Cr₂Li₂O₇ (space group C2/c, No. 15) / DFT-r2SCAN / bulk modulus: 36 GPa
Ge₄Lu₅ (space group Cmce, No. 64) / DFT-r2SCAN / bulk modulus: 81 GPa
BaO₇Si₂Zn₂ (space group Cmcm, No. 63) / DFT-r2SCAN / bulk modulus: 97 GPa
Fe₂Zn (space group P3̄m1, No. 164) / DFT-r2SCAN / bulk modulus: 145 GPa
calcite-type AlBO3 (space group R-3c) / DFT-r2SCAN / bulk modulus: 227 GPa; vs expt.: bulk modulus = 207.2 GPa (synchrotron powder XRD in a diamond anvil cell at room temperature)
thortveitite (O₇Sc₂Si₂) / r2SCAN+rVV10 / bulk modulus: 175 GPa
MnNi₈Sc₃ (space group R3m, No. 160) / DFT-r2SCAN / bulk modulus: 158 GPa
AlHf₂N MAX phase / DFT-PBEsol / bulk modulus: 165 GPa
V2Si2O7 (space group P-1) / r2SCAN+U / bulk modulus: 175 GPa
Cu₄MnTe₄ (space group C2/m, No. 12) / DFT-r2SCAN / bulk modulus: 48 GPa
Cr₅S₈ (space group C2/m, No. 12) / DFT-r2SCAN / bulk modulus: 70 GPa
Cu₅S₄ (space group I4̄2m, No. 121) / DFT-r2SCAN / bulk modulus: 90 GPa
B₄TaTm (space group P6/mmm, No. 191) / DFT-r2SCAN / bulk modulus: 243 GPa
Cu₂Li₃O₁₆W₄ (space group P1, No. 1) / r2SCAN+U / bulk modulus: 86 GPa
Mn₃Ni₁₂Ta (space group Im3̄m, No. 229) / DFT-r2SCAN / bulk modulus: 194 GPa
AgInTeSe (space group I212121) / r2SCAN+rVV10 / bulk modulus: 48 GPa
orthorhombic O₁₂Sc₂W₃ / DFT-r2SCAN / bulk modulus: 35 GPa
F₃O₃V₂ (space group P1, No. 1) / r2SCAN+U / bulk modulus: 29 GPa
CuZn2AlS4 (space group I-42m) / DFT-r2SCAN / bulk modulus: 83 GPa
Ga₃Li₃Pd₂ (space group R3m, No. 160) / DFT-r2SCAN / bulk modulus: 88 GPa
CdMg₂Te₅Zn₂ (space group C2, No. 5) / DFT-r2SCAN / bulk modulus: 42 GPa
AuSc₃ (space group Cmcm, No. 63) / DFT-PBEsol / bulk modulus: 73 GPa
Al2SbP (space group I-42d) / r2SCAN+rVV10 / bulk modulus: 73 GPa
RaGa4O7 (space group Pnma) / DFT-r2SCAN / bulk modulus: 53 GPa
Ca₃PdZn₂ (space group Pnma, No. 62) / DFT-r2SCAN / bulk modulus: 37 GPa
CGaMoNb (space group P3̄m1, No. 164) / DFT-r2SCAN / bulk modulus: 196 GPa
MnFe2Cl8 (space group C2/m) / r2SCAN+U+rVV10 / bulk modulus: 21 GPa
Y4Sb3 (space group I-43d) / r2SCAN+rVV10 / bulk modulus: 70 GPa
double perovskite Ba₂O₆OsZn / DFT-r2SCAN / bulk modulus: 144 GPa
SnSr₂ (space group Pnma, No. 62) / DFT-r2SCAN / bulk modulus: 27 GPa
Mn6FeCo5 (space group Immm) / DFT-r2SCAN / bulk modulus: 171 GPa
As₂Cu₃Na (space group C2/m, No. 12) / r2SCAN+rVV10 / bulk modulus: 72 GPa